First-principles data

In3GaAl2Te6 (Cm) by rev-vdW-DF2 → computed band gap 0.91 eV
SrIr2Si2, (100) film, about 8 Å thick (on the ordered crystal's own axes), with Co for the outermost Ir by HISS → computed band gap 0.00 eV
Sc5CO5 (C2/m) by HSEsol → computed band gap 0.00 eV
ordered PtS1.5Se0.5 (C2/m), two-dimensional structure, layer count 1 by HSE06+D3 → computed band gap 2.36 eV
LuScO2(11-20) surface (R-3m), 8.6 Å thick by MS-B86bl → computed band gap 0.00 eV
K2MoCl4Br2 (C2/m) by HSE06 → computed band gap 1.36 eV
Ag2CdSiS3Se (Cm), (010) surface, 15.7 Å film by WC → computed band gap 1.30 eV
Tl2HgSiTe4 (I-42m) by PBEsol → computed band gap 0.15 eV
SnSSe (C2/m), two-dimensional structure, 2 ML by PBEsol+D3(BJ) → computed band gap 0.91 eV; vs measured: SnSSe (alloy, P-3m1): band gap 1.59 eV (nanostructure, diffuse reflectance)
CsInBr3(10-10) surface (R-3), 4.7 Å thick by GAM → computed band gap 1.78 eV
purple plague (AuAl2) by PBEsol+D3 → computed band gap 0.00 eV; vs measured: band gap 0 eV (a metal, no gap)
CoCu5Al4 (C2/m) by r2SCAN → computed band gap 0.00 eV
Ti2RuNiGe2 (Pmn21), (100) surface, 5.7 Å film by HSE06 → computed band gap 0.00 eV
Mg2MnPd3 (P-3m1), (10-10) surface, 11.4 Å film by r2SCAN (remark: not the ground state) → computed band gap 0.00 eV
RbScS2 (R-3m) by r²SCAN+D3(BJ)-ATM → computed band gap 2.10 eV
SnGeSeTe(11-20) surface (R3m), 8.4 Å thick by WC → computed band gap 0.74 eV
BaRh2In (R-3m) by BEEF-vdW → computed band gap 0.00 eV
Y4PdCu2Zn, slab cut parallel to the (11-20) plane, around 7 Å thick, {110} surface in the parent cubic setting, substitutional Li on the outermost Cu sites by PBEsol → computed band gap 0.00 eV
Zr2Sn(100) surface (Pnma), 8.9 Å thick by HISS → computed band gap 0.00 eV
Co3IrSb4P4 (P1) by HSE06 → computed band gap 0.59 eV
ordered PtSe1.5Te0.5 (P21/m), two-dimensional structure, layer count 1 by HSE06+D3(BJ) → computed band gap 0.86 eV
Fe2Co3Ni2(100) surface (C2/m), 11.5 Å thick by r2SCAN → computed band gap 0.00 eV
Ga2AlAs3 (C2), (100) surface, 18.0 Å film by LDA → computed band gap 0.81 eV
Ti3Te (Pm-3m), (111) surface, 14.1 Å film by HSE06 → computed band gap 0.00 eV
CoNi2Au3Sn6 (C2/m) by r2SCAN → computed band gap 0.00 eV
AlGaS2Se (Cc) by HSE06 → computed band gap 3.63 eV
FeNi4Al(100) surface (C2/m), 7.6 Å thick by PBEsol+DMFT → computed band gap 0.00 eV
B4P3Sb (I-42m) by HLE16 → computed band gap 1.48 eV
Ru2IrCuAl2 (P4/mmm) by BEEF-vdW → computed band gap 0.00 eV
MgHf5Ir6(001) surface (Immm), 13.0 Å thick by HSE06 → computed band gap 0.00 eV
ordered In0.8Ga0.2P(100) surface (I-4), 13.7 Å thick by GW (G0W0@PBEsol) → computed band gap 1.77 eV; vs measured: bulk In0.8Ga0.2P (alloy, F-43m): band gap 1.54 eV (single crystal, 300 K, direct, absorption)
CuC2NH2Br (P-1), two-dimensional structure, layer count 1 by PBEsol → computed band gap 0.74 eV